With HSE06@PBE, we obtain for a two-dimensional (2D) nanosheet of monoclinic MoSTe (No. 8) (3 monolayers) a theoretical band gap of 0.98 eV. Calculations on the (11-20) surface of SrLi4CTe (R3m) (10.6 Å film) with HSE06 (remark: doubtful: the cells may differ in a second way, such as a distortion that only some of them made, so their differences needn't come from the stated change) yield a theoretical band gap of 0.48 eV. Calculations on the (10-10) face of layered hexagonal AlN (No. 194) (11.4 Å slab) with PBEsol yield a theoretical band gap of 1.89 eV. Experiment gives bulk AlN (wurtzite, P63mc) a band gap of 6.2 eV (300 K, direct). Calculations on tetragonal CsRbCu2Hf2N4 (No. 121) with HSE06 yield a theoretical band gap of 1.27 eV. With GLLB-SC, we obtain for a sheet of Ga2TeSe (P3m1) (2 layers) a theoretical band gap of 1.82 eV. Measurements on GaTe0.5Se0.5 (alloy, monoclinic, C2/m) find a band gap of 1.8 eV (nanostructure, photoluminescence). With optB88-vdW, we obtain for a two-dimensional (2D) nanosheet of trigonal SiSSe (No. 156) (2 monolayers) a theoretical band gap of 0.47 eV. Calculations on the (0001) face of beta-Si3N4 (7.3 Å slab) with PBE+D3(BJ) yield a theoretical band gap of 1.88 eV. Experimentally, bulk Si3N4 (amorphous) has a band gap of 5.0 eV (approximate value). With WC, we obtain for the (001) face of cubic Pb (No. 225) (7.4 Å slab) a theoretical band gap of 0.00 eV. Measurements on bulk Pb (Fm-3m) find a band gap of 0 eV (a metal, no gap). With HSE06, we obtain for the (010) surface of YSc2N3 (Immm) (9.4 Å film) a theoretical band gap of 1.20 eV. With LDA, we obtain for the (10-10) face of trigonal Sc2VN3 (scandium vanadium nitride) (No. 164) (5.2 Å slab) a theoretical band gap of 0.00 eV. With HSE06@PBE, we obtain for orthorhombic Sb2S3 (No. 62) a theoretical band gap of 1.71 eV. Experiment gives it a band gap of 1.7 eV (orthorhombic stibnite, single crystal, optical absorption). With PBE, we obtain for the (110) face of tetragonal AgO4I (No. 121) (7.4 Å slab) (remark: doubtful) a theoretical band gap of 0.44 eV. Experiment gives bulk AgO4I (I41/a) an optical gap of 1.69 eV (powder, direct, UV-vis diffuse reflectance). With HSE06@PBE, we obtain for MgCdSnGeO6 (R3) a theoretical band gap of 3.18 eV. With PBEsol0, we obtain for monoclinic LaYGeI2 (No. 10) a theoretical band gap of 1.21 eV. Calculations on claudetite (As2O3) with B3LYP yield a theoretical band gap of 5.37 eV. In the lab, it shows a band gap of 4.0 eV (monoclinic). With PBE0@PBE, we obtain for a (001) film of ZnP2 (about 14 Å thick, with As for the outermost P) a theoretical band gap of 2.75 eV. Calculations on the (11-20) face of rhombohedral PbCdSTe (No. 160) (8.5 Å slab) with PBE yield a theoretical band gap of 1.81 eV. With HSE06@PBE, we obtain for the (010) face of orthorhombic Au2S3 (gold sulfide) (No. 43) (3.6 Å slab) (remark: doubtful: the step to a band edge, which was taken from another method's bands, may not hold here) a theoretical band gap of 0.19 eV. Calculations on the (11-20) face of trigonal LuCoTeSe (No. 156) (7.5 Å slab) with LDA yield a theoretical band gap of 0.00 eV. Calculations on the (11-20) face of rhombohedral LiNbO3 (No. 161) (7.8 Å slab) with HSE06@PBE yield a theoretical band gap of 4.94 eV. When bulk LiNbO3 (R3c) is measured, the band gap is 4.0 eV (approximate). With HSE06, we obtain for the (101) surface of PtS (P42/mmc) (15.1 Å film) a theoretical band gap of 1.38 eV. Experiment gives bulk PtS (P42/mmc) an optical gap of 0.8 eV (300 K, direct). With LDA, we obtain for WSSe (R3m) a theoretical band gap of 0.77 eV. As measured, WSSe (R3m) has an optical gap of 1.84 eV (film, 1 layer, photoluminescence band centre). With SCAN, we obtain for tetragonal RbCuTiN2 (rubidium copper titanium nitride) (No. 115) a theoretical band gap of 1.05 eV. Calculations on the (10-10) face of 2H-AlP (13.4 Å slab) with r²SCAN+D4 yield a theoretical band gap of 2.08 eV. In the lab, bulk AlP (sphalerite, F-43m) shows a band gap of 2.5 eV (298 K). With HSE06, we obtain for the (11-20) face of rhombohedral Pb2SeTe (No. 166) (4.4 Å slab) a theoretical band gap of 1.86 eV. As measured, bulk PbSe0.5Te0.5 (alloy, Fm-3m) has a band gap of 0.3 eV (300 K, optical gap). Calculations on monoclinic Ga2AlP3 (gallium aluminum phosphide) (No. 9) with MS2 yield a theoretical band gap of 1.98 eV. Calculations on MgSn3Se4 (Pm-3m) with PBE yield a theoretical band gap of 0.00 eV. Calculations on the (11-20) face of trigonal In2PSb (No. 156) (4.4 Å slab) with PBEsol yield a theoretical band gap of 1.56 eV. With HSE06+D3(BJ), we obtain for the (11-20) face of trigonal CdZnS2 (cadmium zinc sulfide) (No. 156) (7.9 Å slab) a theoretical band gap of 3.32 eV. With PW91, we obtain for the (001) surface of ZrTi4N5 (I4/m) (8.6 Å film) a theoretical band gap of 0.00 eV. Calculations on monoclinic NaLi2N3C3O3 (No. 8) with PBE0@PBE yield a theoretical band gap of 6.83 eV. With HSE06, we obtain for SiGe5C6 (P31m) a theoretical band gap of 1.28 eV.